{"formula": "Al2Hf6Pt", "sg": "P-62m", "case": "+0.8% [1-100] uniaxial strain", "xc": "WC", "N(E) within ~0.2 eV of EF [states/eV per atom]": 0.875}
{"formula": "MnCr5", "sg": "Cmmm", "xc": "PET-OMat-S (machine-learned potential)", "formation enthalpy [eV/atom]": 0.01}
{"formula": "GaN2Y", "sg": "C2/m", "xc": "r2SCAN meta-GGA", "volume per atom [A^3/atom]": 12.5}
{"formula": "Mo4SeTe7", "sg": "Cm", "xc": "r2SCAN+rVV10", "computed smallest direct gap [eV]": 0.986}
{"formula": "Mn2Fe3Pd2Ni3", "sg": "P4/mmm", "xc": "HSE06 hybrid DFT", "remark": "doubtful: it includes the strain energy of another functional's geometry", "formation enthalpy [eV/atom]": -0.24}
{"formula": "Cd2MgPd5", "sg": "I4/mmm", "case": "at the lattice parameters of MgPd5Zn2", "xc": "r2SCAN meta-GGA", "N(E) within ~0.2 eV of EF [states/eV per atom]": 0.184, "polycrystalline shear modulus in the Voigt-Reuss-Hill approximation [GPa]": 58.20, "VRH Young's modulus [GPa]": 160.3, "C11 [GPa]": 304.7, "C12 [GPa]": 136.7, "C13 [GPa]": 211.4}
{"formula": "In2NaNi2", "sg": "C2/m", "xc": "HSE06 hybrid DFT", "lowest optical-branch frequency at the BZ center (negative for an imaginary mode) [cm⁻¹]": 96.41}
{"formula": "Cu3Hf2Pt3", "sg": "Pmmm", "case": "P = 6 GPa", "xc": "r2SCAN meta-GGA", "longest Pt bond length in the first coordination shell [Å]": 2.793, "volume change [%]": -2.860}
{"formula": "HP1-S2Si", "case": "-3.6% strain along [001], no Poisson relaxation", "xc": "HSE06+D3", "nearest-neighbor distance averaged over all atoms [Å]": 2.118, "shortest Si nearest-neighbour distance [Å]": 2.115, "longest Si bond length in the first coordination shell [Å]": 2.127}
{"formula": "CuGeO5Sc2", "sg": "P3m1", "xc": "rev-vdW-DF2", "formation enthalpy [eV/atom]": -2.27}
{"formula": "Pd2Al", "sg": "P63/mmc", "xc": "EAM (force field)", "C44 [GPa]": 1.56, "ν (Hill average)": 0.441, "polycrystalline longitudinal sound velocity [km/s]": 3.935, "transverse elastic wave velocity in the polycrystal [km/s]": 1.275, "Debye temperature from elastic constants [K]": 172.6}
{"formula": "C28H18N2O2", "sg": "P21/c", "case": "P = 4.5 GPa", "xc": "MACE-MPA-0+D3(BJ) (machine-learned potential)", "remark": "doubtful: it relaxed to a cell whose proportions differ from the given one's by over 8%", "volume per atom [A^3/atom]": 8.2, "experiment": "C28H18N2O2 (P21/c) at ambient pressure: volume = 9.75 Å³/atom (296 K, diffraction)"}
{"formula": "C4H6O2S2", "sg": "P-1", "xc": "HSE06+D3", "lattice constant a [Å]": 5.282, "lattice constant b [Å]": 5.730, "c-axis lattice parameter [Å]": 10.65, "theoretical density [g cm⁻³]": 1.642, "nearest-neighbor distance averaged over all atoms [Å]": 1.202, "shortest O nearest-neighbour distance [Å]": 1.010, "experiment": "a = 5.291, b = 5.784, c = 10.625 Å (single crystal, 153 K, single-crystal X-ray diffraction, on the paper's own axes)"}
{"formula": "Ag3PdSc4", "sg": "P4/mmm", "xc": "r2SCAN meta-GGA", "lattice constant a [Å]": 3.366, "c-axis lattice parameter [Å]": 13.69, "theoretical density [g cm⁻³]": 6.531, "nearest-neighbor distance averaged over all atoms [Å]": 2.916}
{"formula": "Hf3PtS7Se", "sg": "P3m1", "xc": "DFT-LDA", "volume per atom [A^3/atom]": 20.2}
{"formula": "Co2TaTi", "sg": "P4/mmm", "case": "-4.5% [001] uniaxial strain", "xc": "DFT-LDA", "N(E) within ~0.2 eV of EF [states/eV per atom]": 1.179, "mean carrier speed at the Fermi energy [10⁵ m/s]": 3.417}
{"formula": "Pt2RhRu5", "sg": "P3m1", "case": "+2.25% [11-20] uniaxial strain", "xc": "optB88-vdW", "N(E) within ~0.2 eV of EF [states/eV per atom]": 1.056}
{"formula": "Hf2O8Pb2Zr", "sg": "C2/m", "xc": "r2SCAN meta-GGA", "theoretical density [g cm⁻³]": 7.995, "nearest-neighbor distance averaged over all atoms [Å]": 2.115, "lattice constant a [Å]": 12.38, "lattice constant b [Å]": 6.407, "c-axis lattice parameter [Å]": 5.530, "β (conventional cell) [°]": 110.2}
{"formula": "Rb2VBr5", "sg": "I4mm", "case": "-1.6% uniaxial strain along [001]", "xc": "mBEEF", "net spin moment [μB per atom]": 0.25}
{"formula": "MgNSc2", "sg": "P63/mmc", "case": "(0001) in-plane biaxial strain of -1.5%", "xc": "HSE06 hybrid DFT", "computed VBM–CBM gap [eV]": 0.00}
{"formula": "Ga6K", "sg": "Pm-3m", "xc": "DFT (PBEsol)", "formation enthalpy [eV/atom]": 0.08}
{"formula": "MnS2", "sg": "P-3m1", "xc": "PBEsol+DMFT", "largest local d moment surviving at long times in the paramagnet [μB]": 2.815, "largest equal-time local magnetic moment of any d shell [μB]": 3.109}
{"formula": "RbInS2", "sg": "R-3m", "xc": "TASK", "mh* (harmonic average over directions) [m_e]": 0.770}
{"formula": "N4Rb2TiW", "sg": "I-4", "xc": "r2SCAN+SOC", "volume per atom [A^3/atom]": 18.6}